Calculated properties

According to DFT-r2SCAN, Ge on the Ga site (Ge_Ga) in Al2GaP3 [P3m1] (25% Ge doping) (remark: doubtful) has a total spin magnetic moment of the cell of 0.444 μB and a largest single-site spin moment (m_max) of 0.068 μB. At the HSE06@PBE level, a (010)-oriented CCl2N2Sr2 surface [C2/m] (thickness t = 8.5 Å) shows a calculated Eg^dir of 4.340 eV. According to DFT-PBEsol, AlGaO6Sc2 [R3] (remark: doubtful) has a me* of 0.70 mₑ. At the rev-vdW-DF2 level, a (10-10)-oriented Ag3In surface [P-3m1] (thickness t = 7.8 Å) (remark: doubtful: it includes the strain energy of another functional's geometry) shows an E_surf of 0.66 J/m2. At the DFT-PBEsol level, a (010)-oriented BrMnS2Sb surface [C2/m] (thickness t = 5.7 Å) shows a largest single-site spin moment (m_max) of 4.328 μB. According to SevenNet-l3i5 (machine-learned potential), Zr substituting for Sr in SrAg2 [Imma] (1 in 8) has a ΔE_sub of 2.13 eV. According to DFT-r2SCAN, a (110)-oriented antifluorite sodium selenide surface [Fm-3m] (thickness t = 9.7 Å) has a calculated Eg^dir of 2.669 eV. According to DFT-PBEsol, K3NaO8Te2 [P-3m1] has an enthalpy of formation of -1.40 eV atom⁻¹. Experiment gives the (110) surface of InSb (F-43m) an ionisation energy of 4.77 eV (single crystal, (110) face, photoelectric threshold). According to PBE+D3(BJ), a (110)-oriented indium antimonide surface (thickness t = 18.8 Å) has an ionization potential (IP) of 4.50 eV. At the DFT-PBEsol level, Co3Fe2Ga [P4/mmm] (remark: without LO-TO splitting) shows a highest phonon wavenumber at q = 0 (without LO–TO splitting) of 296 cm-1. According to WC, InGa2Al2As4P [Cm] (remark: doubtful: it includes the strain energy of another functional's geometry) has an energy of mixing ΔE_mix (reference states: InGa2Al2As5 and InGa2Al2P5, both in space group Cm) of 5.277 meV/atom. According to SevenNet-l3i5 (machine-learned potential), the (0001) surface of Ni3Sn [P63/mmc] (8.4 Å film) has an E_surf of 1.30 J/m2. At the DFT-PBE level, GaAlAs2 [Cm] shows an average volume per atom of 23.6 Å³/atom. According to DFT-PBE, a sheet of Cl4FeMn [C2/m] (number of layers: 1) has a net magnetic moment μ of 1.50 μB/atom. According to DFT-PBEsol, Pd3Pt5Se8 [P1] has a Pt–neighbour distance averaged over the 4 closest atoms of 2.437 Å. According to DFT-PBEsol, a (010)-oriented PbS2Sn surface [Amm2] (thickness t = 6.2 Å) has an electron affinity (EA) of 4.08 eV. According to DFT-PBEsol, the (11-20) surface of NbSiC2 [R3m] (4.8 Å film) has a mean NN distance of 1.885 Å, a film thickness (nucleus to nucleus) of 3.332 Å and a shortest interatomic distance of 1.816 Å. Experiment gives GaN (P63mc) a band gap of 3.39 eV (wurtzite, 298 K). At the WC level, gallium nitride shows a calculated band gap Eg of 1.96 eV. Experimentally, Cd (P63/mmc) has a band gap of 0 eV (a metal, no gap). At the PBEsol+D3(BJ) level, hcp Cd [P63/mmc] shows a calculated band gap Eg of 0.00 eV. At the PBE+rVV10L level, the (100) surface of TaNbO5 [Pmn21] (9.6 Å film) shows an electron affinity (EA) of 4.16 eV. According to DFT-r2SCAN, AgAu4In5 [Pm] (remark: doubtful: the cell and its end members may not have kept one structure) has an energy of mixing ΔE_mix (reference states: AgIn and AuIn, both in space group Pm) of -28.91 meV/atom. At the DFT-PBE level, a (110)-oriented KLi2NaTe2 surface [Pmma] (thickness t = 9.3 Å) (remark: doubtful: it includes the strain energy of another functional's geometry) shows an E_surf of 0.33 J/m2. According to DFT (LDA), the (100) surface of La4N2S3 [Pnnm] (6.8 Å film) (remark: doubtful: the cells may differ in a second way, such as a distortion that only some of them made, so their differences needn't come from the stated change) has an ionization potential (IP) of 4.94 eV. At the SCAN level, a (010)-oriented AuI3Rb surface [C2/m] (thickness t = 11.8 Å) (remark: doubtful: it includes the strain energy of another functional's geometry) shows an E_surf of 0.13 J/m2. In the lab, BP (F-43m) shows a band gap of 2.1 eV. According to HSE06@PBE, cubic boron phosphide has a calculated band gap Eg of 1.96 eV. At the PBE+D3(BJ) level, Sb4SeS3I4 [Pm] shows an enthalpy of formation of -0.52 eV atom⁻¹. According to PBE+D3(BJ), a sheet of SnMoS4 [Cm] (1 layer) has a WF of 5.92 eV. At the DFT-PBEsol level, a sheet of TiCrBr2Cl4 shows an electron affinity (EA) of 5.01 eV. At the DFT-PBE level, nickel diarsenide [Fm-3m] shows an enthalpy of formation of -0.13 eV atom⁻¹. As measured, GaSe (R3m) has a band gap of 2.1 eV (Photoluminescence). According to HSE06+D4, 3R-gallium selenide has a calculated Eg^dir of 1.542 eV. According to DFT-PBEsol, Sb on the Ge site (Sb_Ge) (4-fold site) in Ge2N4Si [R3m] (1/8 substitution) (remark: doubtful) has a mean distance between the dopant and its 4 nearest neighbours of 1.997 Å and an atomic volume change ΔΩ/Ω0 of 3.647 %. Experiment gives bulk Pt0.5Ni0.5 (alloy, disordered fcc, Fm-3m) a band gap of 0 eV (a metal, no gap). At the DFT-PBE level, a (101)-oriented L10 NiPt surface [P4/mmm] (thickness t = 8.7 Å) shows a calculated band gap Eg of 0.00 eV.